Computed values

Mo$_2$Ti$_2$CN$_3$ (space group Pmm2) | PET-MAD-S 1.6 (machine-learned potential) (remark: without LO-TO splitting) | highest optical phonon frequency at Γ: 678 cm⁻¹
LaAgAl$_3$ (space group I4mm), constrained to the LaCuAl$_3$ lattice | PBE (remark: without LO-TO splitting) | highest optical phonon frequency at Γ: 363 cm⁻¹
Al$_4$P$_2$BiSb (space group Pmm2), +2.4% [010] uniaxial strain | MACE-MPA-0 (machine-learned potential) (remark: without LO-TO splitting) | highest optical phonon frequency at Γ: 356 cm⁻¹
hexagonal close-packed osmium, +3% biaxial strain parallel to (11$\bar{2}$0), zero out-of-plane strain | PBE (remark: without LO-TO splitting) | highest optical phonon frequency at Γ: 166 cm⁻¹
elpasolite caesium silver indium chloride | PBE (remark: without LO-TO splitting) | highest optical phonon frequency at Γ: 257 cm⁻¹ [expt.: highest zone-centre phonon = 298 cm⁻¹ (powder, Raman spectroscopy)]
CdSc$_2$Si$_2$O$_8$ (space group P$\bar{3}$c1) | MACE-MPA-0 (machine-learned potential) (remark: without LO-TO splitting) | highest optical phonon frequency at Γ: 1043 cm⁻¹
Bi$_3$Sb (space group Pm) | PET-OMat-S (machine-learned potential) (remark: without LO-TO splitting) | highest optical phonon frequency at Γ: 129 cm⁻¹
B2 LiMg (space group Pm-3m) | r²SCAN (remark: without LO-TO splitting) | highest optical phonon frequency at Γ: 334 cm⁻¹
Cd$_2$AuAg (space group Fm$\bar{3}$m) | r²SCAN (remark: without LO-TO splitting) | highest optical phonon frequency at Γ: 123 cm⁻¹
Ga$_3$AsSb$_2$ (space group Imm2) | PBE (remark: without LO-TO splitting) | highest optical phonon frequency at Γ: 239 cm⁻¹
Cd$_7$Sn (space group P4/mmm) | PBEsol (remark: without LO-TO splitting) | highest optical phonon frequency at Γ: 123 cm⁻¹
MoP (molybdenum monophosphide) (space group I4$_1$md) | PBEsol (remark: without LO-TO splitting) | highest optical phonon frequency at Γ: 438 cm⁻¹ [expt.: MoP (P-6m2): highest zone-centre phonon = 409 cm⁻¹ (single crystal, Raman at room temperature)]